Calculated properties

formula	space group	system	theory	remark	atomic volume [Å³/atom]	experimental value
wurtzite Si<sub>0.5</sub>Ge<sub>0.5</sub>	-	+2% biaxial strain in the (0001) plane	GFN1-xTB (tight binding)	-	24	-
otavite (CdCO<sub>3</sub>)	R-3c	-	CHGNet 0.3.0 (machine-learned potential)	-	12	volume 11.39 Å³/atom (diffraction)
HfIn<sub>3</sub>N<sub>4</sub>	Pm-3m	-	WC	-	13	-
TaCrMoC<sub>3</sub>	P3m1	+2% biaxial strain in the (0001) plane	PBE	-	10	-
TiNbO<sub>4</sub>	Pca2<sub>1</sub>	-	r2SCAN	doubtful	12	-
AuCuAl<sub>4</sub>	I422	+1% uniaxial strain along [001]	EAM (force field)	-	17	-
Ag<sub>2</sub>CoSnS<sub>4</sub>	Fmm2	-	PBEsol	-	21	-
ordered InAs<sub>0.5</sub>Sb<sub>0.5</sub>	Pmc2<sub>1</sub>	-	PET-OMat-S (machine-learned potential)	-	33	-
SnZn3O4	P3m1	-	SevenNet-l3i5 (machine-learned potential)	-	14	-
Ca<sub>3</sub>AsF<sub>3</sub>	Pm-3m	-	r2SCAN	-	22	-
LaAu<sub>3</sub>SiAl	P2/m	-4.5% uniaxial strain along [100]	optB88-vdW	-	20	-
ZrNbSi2	Pmmm	at 5 GPa	PBEsol	-	16	-
ordered Li<sub>2</sub>ZrSi<sub>0.5</sub>Ge<sub>0.5</sub>O<sub>5</sub>	P-4m2	-	PBE	-	12	-
YGaAlN<sub>3</sub>	Cm	+0.75% uniaxial strain along [001]	PBE	-	13	-
ZrN	P6<sub>3</sub>/mmc	started as wurtzite	PBEsol	-	14	ZrN (Fm-3m): volume 11.99 Å³/atom (diffraction)
cubic perovskite BaZrO<sub>3</sub>	-	+1.5% biaxial strain in the (001) plane	PBEsol	-	15	unstrained BaZrO3 (Pm-3m): volume 14.73 Å³/atom (diffraction)